Computed values

zincospiroffite (Zn2Te3O8) (+1% biaxial strain in the (001) plane) was studied in LAK, where its theoretical band-gap energy equals 3.9 eV. As measured, unstrained Zn2Te3O8 (C2/c) has a band gap of 3.75 eV (single crystal, optical absorption).

2H-WSe2 (space group P63/mmc) (+1% biaxial strain in the (0001) plane, other dimensions held) was studied in GW (G₀W₀@LDA) (remark: doubtful), where its theoretical band-gap energy equals 0.7 eV. As measured, unstrained WSe2 (P63/mmc) has a band gap of 1.35 eV (295 K, optical absorption and photoresponse).

SrScGeH (space group P3m1) (on the lattice of SrAlGeH) was studied in HSE, where its theoretical band-gap energy equals 1.5 eV.

BaPCl (space group Cc) (-3% biaxial strain in the (001) plane) was studied in GGA-PBEsol, where its theoretical band-gap energy equals 0.5 eV.

Within HSE06@PBE, cubic LAO (+1.6% uniaxial strain along [111]) is found to have a theoretical band-gap energy of 5.1 eV. When unstrained LaAlO3 (amorphous) is measured, the band gap is 5.6 eV.

AlGaPSb (space group Pmm2) (+2.25% shear strain between [010] and [001]) was studied in PBE0@PBE (remark: doubtful: the step to a band edge, which was taken from another method's bands, may not hold here), where its theoretical band-gap energy equals 1.5 eV.

CuPt-ordered GaAlAs2 was studied in HSE06@PBE, where its theoretical band-gap energy equals 1.4 eV.

GaIn2Se4 (space group P3m1) was studied in vdW-DF-C09, where its theoretical band-gap energy equals 0.0 eV.

SnSiO4 (space group C2) was studied in HSE06@PBE, where its theoretical band-gap energy equals 4.9 eV.

GeSiS2Se2 (space group C2) (+0.5% uniaxial strain along [001]) was studied in HSE06@PBE, where its theoretical band-gap energy equals 2.5 eV.

Within PW91, Ga4PAs3 (space group I-42m) (-4.5% biaxial strain in the (001) plane) is found to have a theoretical band-gap energy of 0.6 eV. In experiments on Ga4PAs3 (alloy, F-43m), the band gap is 1.72 eV (film, photoluminescence).

CSi9 (space group I-4) was studied in HSE06@PBE, where its theoretical band-gap energy equals 1.3 eV.

Bi4AuPdSb4 (space group C222) was studied in GGA-PBEsol, where its theoretical band-gap energy equals 0.0 eV.

Within HSE, SnPbO3 (space group Amm2) (-1.2% biaxial strain in the (001) plane) is found to have a theoretical band-gap energy of 3.1 eV. Experimentally, unstrained SnPbO3 (Fd-3m) has a band gap of 2.8 eV (powder, UV-vis diffuse reflectance).

Si2N2O (disilicon dinitride oxide) (space group Cmc21) (+2% uniaxial strain along [100], other dimensions held) was studied in HSE06@PBE, where its theoretical band-gap energy equals 6.2 eV.

Ta2Si (ditantalum silicide) (space group I4/mcm) (+2% biaxial strain in the (100) plane) was studied in GGA-PBEsol, where its theoretical band-gap energy equals 0.0 eV. In the lab, unstrained Ta2Si (I4/mcm) shows a band gap of 0 eV (metallic, no gap).